Relaxed structures from a DFT study of 2H-MoSe2 (P63/mmc) with Tc on 4.17% of the Mo sites (6.7×10²⁰ cm⁻³); bulk layered crystal, periodic array of neutral dopants, at the undoped r2SCAN+rVV10 lattice

They can include metastable forms, forms that only their symmetry keeps from distorting, and reference structures, such as a clean host or a free molecule. Many lattices were held, and may come from another functional.

A doped cell (23 Mo, 48 Se and 1 Tc atoms, net moment 0.8 μB), relaxed in r2SCAN+rVV10 on the undoped crystal's lattice:
72
Lattice="9.916 -5.725 0 0 -11.45 0 0 0 -13.0926" pbc="T T T"
Se 8.279 -16.212 -11.465
Se 3.305 -13.357 -11.482
Se 6.609 -13.357 -11.484
Se 1.637 -10.487 -11.465
Se 4.957 -10.497 -11.482
Se 8.265 -10.497 -11.482
Se 0 -7.651 -11.465
Se 3.307 -7.632 -11.484
Se 6.611 -7.632 -11.482
Se 1.652 -4.772 -11.482
Se 4.959 -4.771 -11.482
Se 0 -1.911 -11.484
Mo 6.603 -15.258 -9.819
Mo 4.959 -12.405 -9.819
Mo 8.252 -12.402 -9.819
Tc 0 -9.542 -9.819
Mo 3.313 -9.533 -9.819
Mo 6.611 -9.542 -9.819
Mo 1.664 -6.677 -9.819
Mo 4.957 -6.68 -9.819
Mo 8.267 -6.69 -9.819
Mo 0 -3.816 -9.819
Mo 3.305 -3.817 -9.819
Mo 1.649 -0.965 -9.819
Se 8.279 -16.212 -8.174
Se 3.305 -13.357 -8.157
Se 6.609 -13.357 -8.155
Se 1.637 -10.487 -8.174
Se 4.957 -10.497 -8.157
Se 8.265 -10.497 -8.157
Se 0 -7.651 -8.174
Se 3.307 -7.632 -8.155
Se 6.611 -7.632 -8.157
Se 1.652 -4.772 -8.157
Se 4.959 -4.771 -8.157
Se 0 -1.911 -8.155
Se 4.958 -12.404 -4.934
Se 8.264 -12.405 -4.935
Se 0 -9.542 -4.935
Se 3.305 -9.542 -4.935
Se 6.611 -9.542 -4.934
Se 1.652 -6.68 -4.935
Se 4.958 -6.679 -4.934
Se 8.263 -6.678 -4.935
Se 0 -3.817 -4.934
Se 3.305 -3.817 -4.934
Se 6.612 -3.817 -4.935
Se 1.653 -0.953 -4.935
Mo 8.265 -16.22 -3.273
Mo 6.611 -13.359 -3.273
Mo 1.651 -10.495 -3.273
Mo 4.958 -10.496 -3.273
Mo 8.263 -10.496 -3.273
Mo 0 -7.635 -3.273
Mo 3.305 -7.634 -3.273
Mo 6.611 -7.633 -3.273
Mo 1.653 -4.771 -3.273
Mo 4.958 -4.771 -3.273
Mo 0 -1.908 -3.273
Mo 3.305 -1.908 -3.273
Se 4.958 -12.404 -1.613
Se 8.264 -12.405 -1.612
Se 0 -9.542 -1.611
Se 3.305 -9.542 -1.612
Se 6.611 -9.542 -1.613
Se 1.652 -6.68 -1.612
Se 4.958 -6.679 -1.613
Se 8.263 -6.678 -1.612
Se 0 -3.817 -1.613
Se 3.305 -3.817 -1.613
Se 6.612 -3.817 -1.612
Se 1.653 -0.953 -1.612

A doped cell (23 Mo, 48 Se and 1 Tc atoms), relaxed in r2SCAN+rVV10 on the undoped crystal's lattice:
72
Lattice="9.916 -5.725 0 0 -11.45 0 0 0 -13.0926" pbc="T T T"
Se 8.278 -16.212 -11.467
Se 6.609 -13.357 -11.484
Se 1.638 -10.487 -11.467
Se 4.956 -10.496 -11.482
Se 8.264 -10.498 -11.482
Se 0 -7.651 -11.467
Se 3.307 -7.632 -11.484
Se 6.612 -7.632 -11.482
Se 1.652 -4.773 -11.482
Se 4.96 -4.771 -11.482
Se 0 -1.911 -11.484
Se 3.304 -1.907 -11.482
Mo 6.606 -15.259 -9.819
Mo 4.959 -12.405 -9.819
Mo 8.255 -12.404 -9.819
Tc 0 -9.542 -9.819
Mo 3.31 -9.534 -9.819
Mo 6.611 -9.542 -9.819
Mo 1.661 -6.679 -9.819
Mo 4.957 -6.68 -9.819
Mo 8.268 -6.686 -9.819
Mo 0 -3.816 -9.819
Mo 3.305 -3.817 -9.819
Mo 1.648 -0.961 -9.819
Se 8.278 -16.212 -8.172
Se 6.609 -13.357 -8.155
Se 1.638 -10.487 -8.172
Se 4.956 -10.496 -8.157
Se 8.264 -10.498 -8.157
Se 0 -7.651 -8.172
Se 3.307 -7.632 -8.155
Se 6.612 -7.632 -8.157
Se 1.652 -4.773 -8.157
Se 4.96 -4.771 -8.157
Se 0 -1.911 -8.155
Se 3.304 -1.907 -8.157
Se 4.958 -12.404 -4.934
Se 8.264 -12.405 -4.935
Se 0 -9.542 -4.935
Se 3.305 -9.542 -4.935
Se 6.611 -9.542 -4.934
Se 1.652 -6.68 -4.935
Se 4.958 -6.679 -4.934
Se 8.263 -6.678 -4.935
Se 0 -3.817 -4.934
Se 3.305 -3.817 -4.934
Se 6.611 -3.817 -4.935
Se 1.653 -0.953 -4.935
Mo 8.264 -16.22 -3.273
Mo 6.612 -13.359 -3.273
Mo 1.652 -10.495 -3.273
Mo 4.958 -10.496 -3.273
Mo 8.263 -10.496 -3.273
Mo 0 -7.635 -3.273
Mo 3.304 -7.634 -3.273
Mo 6.611 -7.633 -3.273
Mo 1.653 -4.771 -3.273
Mo 4.959 -4.771 -3.273
Mo 0 -1.907 -3.273
Mo 3.305 -1.908 -3.273
Se 4.958 -12.404 -1.612
Se 8.264 -12.405 -1.612
Se 0 -9.542 -1.611
Se 3.305 -9.542 -1.612
Se 6.611 -9.542 -1.613
Se 1.652 -6.68 -1.612
Se 4.958 -6.679 -1.612
Se 8.263 -6.678 -1.612
Se 0 -3.817 -1.612
Se 3.305 -3.817 -1.613
Se 6.611 -3.817 -1.612
Se 1.653 -0.953 -1.612

A doped cell (23 Mo, 48 Se and 1 Tc atoms, net moment 1 μB), relaxed in r2SCAN+rVV10 on the undoped crystal's lattice:
72
Lattice="9.916 -5.725 0 0 -11.45 0 0 0 -13.0926" pbc="T T T"
Se 6.609 -13.355 -11.489
Se 1.705 -10.523 -11.5
Se 4.985 -10.497 -11.48
Se 8.281 -10.491 -11.493
Se 3.317 -7.643 -11.479
Se 6.632 -7.624 -11.484
Se 1.657 -4.791 -11.483
Se 4.964 -4.785 -11.492
Se 0.017 -1.91 -11.479
Se 3.321 -1.928 -11.481
Se 8.305 -16.184 -11.441
Se 9.907 -13.41 -11.44
Mo 6.573 -15.243 -9.821
Mo 1.682 -12.407 -9.82
Mo 4.969 -12.408 -9.821
Mo 8.227 -12.379 -9.821
Tc 0.133 -9.617 -9.819
Mo 3.325 -9.562 -9.82
Mo 6.639 -9.534 -9.821
Mo 1.661 -6.696 -9.82
Mo 4.974 -6.684 -9.821
Mo 8.283 -6.674 -9.822
Mo 0.014 -3.824 -9.82
Mo 3.315 -3.842 -9.821
Se 8.305 -16.185 -8.201
Se 6.609 -13.355 -8.152
Se 9.907 -13.41 -8.201
Se 4.985 -10.497 -8.161
Se 3.317 -7.643 -8.162
Se 6.632 -7.624 -8.159
Se 1.658 -4.79 -8.158
Se 0.016 -1.909 -8.163
Se 3.322 -1.928 -8.161
Se 1.705 -10.523 -8.14
Se 8.281 -10.49 -8.149
Se 4.965 -4.784 -8.149
Se 9.91 -15.263 -4.936
Se 4.951 -12.4 -4.935
Se 8.258 -12.401 -4.935
Se 3.3 -9.538 -4.935
Se 6.605 -9.538 -4.935
Se 9.91 -9.538 -4.935
Se 1.645 -6.676 -4.937
Se 4.952 -6.676 -4.935
Se 8.257 -6.674 -4.936
Se 3.299 -3.813 -4.935
Se 6.605 -3.813 -4.935
Se 1.647 -0.951 -4.935
Mo 6.604 -13.354 -3.275
Mo 9.91 -13.355 -3.275
Mo 1.647 -10.492 -3.275
Mo 4.952 -10.492 -3.275
Mo 8.257 -10.492 -3.275
Mo 3.298 -7.63 -3.276
Mo 6.605 -7.629 -3.275
Mo 9.909 -7.629 -3.275
Mo 1.646 -4.768 -3.275
Mo 4.952 -4.767 -3.275
Mo 8.258 -4.767 -3.275
Mo 3.299 -1.905 -3.275
Se 9.911 -15.263 -1.614
Se 4.952 -12.4 -1.614
Se 8.258 -12.401 -1.614
Se 3.3 -9.538 -1.615
Se 6.605 -9.538 -1.614
Se 9.91 -9.538 -1.615
Se 1.646 -6.677 -1.614
Se 4.951 -6.676 -1.615
Se 8.258 -6.674 -1.613
Se 3.299 -3.814 -1.614
Se 6.605 -3.813 -1.614
Se 1.647 -0.951 -1.614
